Computed values

We ran DFT-PBE on Cs2MnH5F (I4mm, tetragonal) and found that its net magnetic moment is 0.33 μB per atom.
When the (100) surface of FeCoB2 (I-4m2) (5.8 Å film) is calculated with DFT-PBEsol, the net magnetic moment is 0.39 μB per atom.
When the Co (111) surface (Fm$\bar{3}$m) (film thickness 10.0 Å) is calculated with DFT-PBEsol, the net magnetic moment is 1.66 μB per atom.
When a two-dimensional (2D) nanosheet of Fe$_{2}$P$_{2}$S$_{3}$Se$_{3}$ (Cm) (2 ML) is calculated with rVV10, the net magnetic moment is 0.76 μB per atom.
We ran optB88-vdW on MnTiO3 (R3c) (remark: not the ground state) and found that its net magnetic moment is 1.00 μB per atom.
When 2H-BaMnO$_{3}$ (P6$_{3}$/mmc) is calculated with hybrid DFT (HSE06), the net magnetic moment is 0.60 μB per atom.
When a (10$\bar{1}$0)-oriented film of ZrN (around 8 angstroms thick, outermost zirconium swapped out for vanadium) is calculated with DFT-PBEsol, the net magnetic moment is 0.16 μB per atom.
When 1T-CrTe$_{2}$ is calculated with vdW-DF-C09, the net magnetic moment is 0.81 μB per atom. In experiments on it, the saturation moment per atom is 0.5667 μB.
When a sheet of Cr2SeTe (P4mm) (3 layers) is calculated with rev-vdW-DF2 (remark: doubtful), the net magnetic moment is 0.11 μB per atom.
We ran PBE+D3(BJ) on a two-dimensional (2D) nanosheet of MgP$_{2}$TiS$_{6}$ (C2) (layer count 1) (remark: not the ground state; doubtful: the smearing may have much effect on the result) and found that its net magnetic moment is 0.19 μB per atom.
When the CeNiAs (11$\bar{2}$0) surface (P6$_{3}$/mmc) (film thickness 4.0 Å) is calculated with DFT-PBEsol, the net magnetic moment is 0.33 μB per atom.
When Sr$_{2}$FeNiO$_{6}$ (P4/mmm) is calculated with PBE+U, the net magnetic moment is 0.43 μB per atom. Experiment gives SrFe0.5Ni0.5O3 (alloy, Pm-3m) a saturation moment per atom of 0.36 μB (5 K, SQUID magnetometry).
We ran DFT (LDA) on a sheet of VCrP2Se8 (C2) (1 layer) and found that its net magnetic moment is 0.39 μB per atom.
We ran DFT-PBEsol on a (001) film of Zr2Ag (about 12 Å thick, with Ti for the outermost Zr) and found that its net magnetic moment is 0.60 μB per atom.
We ran DFT-PBEsol on the CrPtTe$_{4}$ (10$\bar{1}$0) surface (P$\bar{3}$m1) (film thickness 3.4 Å) and found that its net magnetic moment is 0.67 μB per atom.
We ran DFT-PBE on the Heusler Co$_{2}$MnSi (110) surface (film thickness 3.9 Å) and found that its net magnetic moment is 1.14 μB per atom.
When the perovskite YTiO$_{3}$ (100) surface (Pnma) (film thickness 5.7 Å) is calculated with DFT-PBE, the net magnetic moment is 0.20 μB per atom.
When a (111) film of Ni (about 14 Å thick, with Pd for the outermost Ni) is calculated with DFT (LDA), the net magnetic moment is 0.48 μB per atom.
We ran DFT (r2SCAN) on the CuAl2-type CrSb$_{2}$ (101) surface (I4/mcm) (film thickness 8.6 Å) and found that its net magnetic moment is 1.08 μB per atom.
When monoclinic CrCl$_{3}$ is calculated with rSCAN, the net magnetic moment is 0.75 μB per atom. Measurements on CrCl3 (rhombohedral low-temperature phase, R-3) find a saturation moment per atom of 0.75 μB (in a saturating field, 2 K, magnetization).
We ran DFT (r2SCAN) on V$_{2}$CoNiGe$_{2}$ (P$\bar{4}$m2) and found that its net magnetic moment is 0.17 μB per atom.
We ran r2SCAN+rVV10 on the (10-10) surface of CoPd (R-3m) (5.4 Å film) and found that its net magnetic moment is 1.16 μB per atom.
When CdMnCl$_{4}$ (C2/m) is calculated with DFT (r2SCAN), the net magnetic moment is 0.83 μB per atom.
When a (111)-oriented film of Fe (around 8 angstroms thick, outermost iron swapped out for manganese) is calculated with PW91, the net magnetic moment is 2.70 μB per atom.